First-principles data

We ran r2SCAN+SOC on Ga₂Al₂As₂PSb (P2) and found that its E_form is -0.45 eV/atom. We ran PBEsol on Rh₃Ni₂ (C2/m) and found that its lowest zone-centre optic mode frequency (negative when imaginary) is 162.4 cm⁻¹. We ran HSE06 on Ca2N2S (C2/c) (-0.8% uniaxial strain along [010]) and found that its total energy per atom referenced to zero strain is 0.180 meV per atom and its σ (uniaxial, tension positive) is -0.391 GPa. We ran r2SCAN on Ti₂CS (R3m) (in the Hf₂CS lattice) (remark: doubtful: the average over energy may be far from the value at the Fermi level itself, and can even change the other way) and found that its density of electronic states g(E) within roughly 0.2 eV on either side of the Fermi level is 0.266 states/eV per atom. We ran r2SCAN+rVV10 on HfZrS₂Te₂ (P3̄m1) ((0001) plane strained biaxially by +0.5%) and found that its out-of-plane strain ε⊥ for the (0001) orientation is -0.241 %. When Cu₆Al₂B (Fm3̄m) is calculated with rev-vdW-DF2, the density of electronic states g(E) within roughly 0.2 eV on either side of the Fermi level is 0.317 states/eV per atom. We ran HSE06 on Hf4ZnAlN2 (P-6m2) and found that its density of electronic states g(E) within roughly 0.2 eV on either side of the Fermi level is 0.230 states/eV per atom. We ran MACE-MPA-0 (machine-learned potential) on CuMg2As2O8 (P-1) and found that its lowest zone-centre optic mode frequency (negative when imaginary) is 108.9 cm⁻¹. When LuInV₂O₈ (I4̄) is calculated with r2SCAN (remark: doubtful), the harmonic mean of the directional hole effective masses is 2.490 m_e. We ran r2SCAN on Tl₃RbS₂ (P4̄m2) (at 0.5 gigapascals) and found that its density of electronic states g(E) within roughly 0.2 eV on either side of the Fermi level is 0.017 states/eV per atom. We ran LDA on Ac₂NOCl (I4̄m2) and found that its atomic volume is 22.2 Å³/atom. We ran HSE06 on zinc-blende AlP (F4̄3m) and found that its computed smallest direct gap is 4.258 eV. Experimentally, AlP (F-43m) has a smallest direct gap of 3.62 eV (experimental value from Madelung's handbook).